Calculations on ZnGaAlO4 (space group Imma, no. 74) with r²SCAN yield a lattice constant a of 5.760 Å, a lattice parameter b of 5.835 Å and a lattice parameter c of 8.220 Å.

Calculations on a sheet of HfSeTe (space group P3m1) (5 layers) with rev-vdW-DF2 (remark: doubtful) yield a workfunction of 5.0 eV.

Calculations on a 2D sheet of HfTe2 (space group P-3m1, no. 164) (thickness of 3 layers) with LDA yield a cleavage energy of 0.3 J/m².

Experimentally, LiAlO2 (P41212) has a volume of 10.52 Å³/atom (diffraction). With GGA-PBE, we obtain for α-LiAlO2 (space group R-3m) an atomic volume of 8 Å3/atom.

With rev-vdW-DF2, we obtain for neutral V_H in PdLi2H4 (space group I4/mmm, no. 139) (28-atom host supercell, chemical potentials taken from the elemental phases) (remark: doubtful: it includes the strain energy of another functional's geometry) a defect formation enthalpy ΔHf of 1.1 eV.

With GGA-PBE, we obtain for a (0001)-oriented slab of Al2O3 (thickness of about 9 Å, with substitution of the outermost Al by Sc) a calculated lowest direct band-gap energy E_dir of 1.817 eV.

Calculations on SnP (space group I4mm) with optB86b-vdW yield a near-Fermi-level density of states (DOS, window half-width ≈ 0.2 eV) of 0.262 states/eV per atom and a Fermi velocity averaged over the Fermi surface of 12.97 10⁵ m/s.

Calculations on neutral V_K in CaK2C2O6 (space group C2/m, no. 12) (33 atoms per supercell) with GGA-PBEsol (remark: doubtful: it relaxed to a cell whose proportions differ from the given one's by over 8%) yield a M_tot per cell of 0.778 Bohr magnetons and a largest single-site spin moment (m_max) of 0.041 Bohr magnetons.